When tetragonal SrZrO3 (space group I4/mcm) is calculated with GGA-PBE, the ΔE relative to Pm-3m is -36.30 meV per atom. We ran LDA on ceria (CeO2) (space group Fm-3m) and found that its lattice parameter a is 5.366 angstrom, its ρ is 7.401 g/cm³ and its nearest-neighbor distance averaged over all atoms is 2.323 angstrom. When it is measured, a = 5.395 Å (CaF2 type) and the density is 7.3 g/cm³ (given as specific gravity). We ran MACE-MPA-0 (machine-learned potential) on Ni9Pt2Mn (space group P4/mmm) and found that its formation enthalpy is -0.07 eV per atom. We ran LDA on tetragonal N3 Nb1 Ti2 (space group I4/mmm, no. 139) (+2.25% biaxial strain in the (001) plane) and found that its density of states N(E) averaged over approximately EF ± 0.2 eV is 0.441 states/eV per atom, its E_strain is 21.56 meV per atom and its average in-plane stress (tensile positive) is 15.40 GPa. We ran GGA-PBE on tetragonal Ba2 La1 Nb1 O6 (space group P4/mmm, no. 123) (remark: doubtful: it includes the strain energy of another functional's geometry) and found that its formation enthalpy is -2.77 eV per atom. When Mo2Se3Te (space group P3m1) is calculated with PBE+D3(BJ), the conduction-band effective mass is 0.61 m₀. We ran mBJ on tetragonal ordered CsIn0.5Ga0.5Se2 (space group I-42m, no. 121) and found that its theoretical smallest direct gap is 2.936 eV. We ran PBE+D3(BJ) on AlCl3 (space group C2/m) (+0.5% uniaxial strain along [010]) and found that its E_strain is 0.095 meV per atom and its axial stress under uniaxial loading (tensile positive) is 0.332 GPa. We ran SCAN on Ni and found that its V/N is 10.3 Å3/atom. Measurements on it find a volume of 10.94 Å³/atom (293 K, diffraction). When hexagonal ordered Sn1.5Ge1.5N4 (space group P-6, no. 174) is calculated with SevenNet-l3i5 (machine-learned potential), the G_VRH is 51.56 GPa, the Hill-averaged Young's modulus is 134.4 GPa, the elastic constant C11 is 180.6 GPa, the elastic constant C12 is 91.70 GPa, the elastic constant C13 is 57.23 GPa and the elastic constant C33 is 256.1 GPa. We ran HSE06@PBE on Al1 N1 (+1% biaxial strain in the (0001) plane, other dimensions held) and found that its theoretical electronic band gap is 5.29 eV. In the lab, unstrained Al1 N1 (wurtzite, P63mc) shows a band gap of 6.2 eV (298 K). When trigonal Mg6 Se1 Te5 (space group P3m1, no. 156) is calculated with MACE-MPA-0 (machine-learned potential), the bulk modulus is 39 GPa. When trigonal Ag1 I4 In1 (space group P-3m1, no. 164) is calculated with MACE-MPA-0 (machine-learned potential) (remark: doubtful: it includes the strain energy of another functional's geometry), the formation enthalpy is -0.41 eV per atom. We ran GGA-PBE on monoclinic Co1 Mn1 Ni6 (space group C2/m, no. 12) (+0.5% biaxial strain in the (001) plane) and found that its net magnetization is 1.09 μ_B/atom. When cubic C2 Sc1 Ta1 (space group Fd-3m, no. 227) is calculated with GGA-PBEsol, the formation enthalpy is -0.77 eV per atom. When monoclinic As1 B2 Sb1 (space group Pm, no. 6) is calculated with r²SCAN, the V/N is 15.9 Å3/atom. We ran GGA-PBE on Na4CrPtF12 (space group R-3m) and found that its ρ is 3.720 g/cm³, its nearest-neighbor distance averaged over all atoms is 2.066 angstrom, its lattice parameter a is 5.567 angstrom, its c-axis lattice parameter is 28.28 angstrom and its average nearest-neighbor distance at the 12-coordinate Na site is 2.825 angstrom. We ran GGA-PBE on monoclinic Ge5 Se2 Sn1 Te4 (space group Cm, no. 8) and found that its V/N is 27.4 Å3/atom. When tetragonal Ag1 In1 O1 (space group P-42m, no. 111) is calculated with PBE+D3(BJ) (remark: doubtful: it includes the strain energy of another functional's geometry), the formation enthalpy is -0.22 eV per atom. When cubic Co1 Fe1 Nb1 Si1 (space group F-43m, no. 216) is calculated with rSCAN, the net magnetization is 0.50 μ_B/atom. We ran MACE-MPA-0 (machine-learned potential) on tetragonal ordered Mg0.4Cd0.6O (space group I-4m2, no. 119) and found that its formation enthalpy is -1.76 eV per atom. We ran GGA-PBEsol on tetragonal Ba1 Li2 Se2 (space group I4/mmm, no. 139) and found that its G_VRH is 24.91 GPa, its Hill-averaged Young's modulus is 62.17 GPa, its elastic constant C11 is 89.31 GPa, its elastic constant C12 is 11.10 GPa and its elastic constant C13 is 24.46 GPa. We ran GGA-PBE on LiPS3 (space group C2/m) (remark: doubtful) and found that its direction-averaged hole mass mh (harmonic mean) is 1.130 m₀. When SnSi7C8 (space group R3m) (+0.5% biaxial strain in the (0001) plane) is calculated with GGA-PBE, the conduction-band effective mass is 0.44 m₀. We ran PET-OMat-S (machine-learned potential) on tetragonal Al2 Na2 Sb1 Si1 (space group P4mm, no. 99) and found that its V/N is 24.1 Å3/atom. When BiSbTe3 (space group Cm) (at 1 GPa) is calculated with PBE+D3(BJ), the longest Sb bond length in the first coordination shell is 3.268 angstrom and the ΔV/V is -2.903 %. When tetragonal Fe1 O8 Tl2 V2 (space group P4bm, no. 100) is calculated with PBE+U, the largest atomic spin magnetic moment is 3.680 Bohr magnetons. When cubic ordered Ba0.5Ca0.5TiO3 (space group Fm-3m, no. 225) (+1.5% biaxial strain in the (111) plane) is calculated with r²SCAN (remark: doubtful: the result may have an error that comes from the set-up or the analysis), the direction-averaged hole mass mh (harmonic mean) is 1.234 m₀. We ran GGA-PBE on monoclinic Si11 Sn1 (space group Cm, no. 8) (+3% biaxial strain in the (001) plane) (remark: doubtful: so small a gap may close between the k-points) and found that its theoretical electronic band gap is 0.02 eV. We ran rev-vdW-DF2 on h-BN (space group P6_3/mmc, no. 194) (-3% uniaxial strain along [1-100], other dimensions held) and found that its nearest-neighbor distance averaged over all atoms is 1.416 angstrom, its minimum first-shell coordination distance d_min of N is 1.416 angstrom and its longest N bond length in the first coordination shell is 1.433 angstrom. We ran GGA-PBEsol on AuInSe2 (space group P3m1) and found that its ρ is 7.071 g/cm³, its nearest-neighbor distance averaged over all atoms is 2.579 angstrom, its lattice parameter a is 4.304 angstrom and its average nearest-neighbor distance at the 4-coordinate In site is 2.678 angstrom. When trigonal ordered AlTe0.25Se0.25S0.5 (space group P3m1, no. 156) (at 1.5 GPa) is calculated with r2SCAN+D3(BJ) (remark: without LO-TO splitting), the highest Γ-point phonon frequency is 480 cm-1.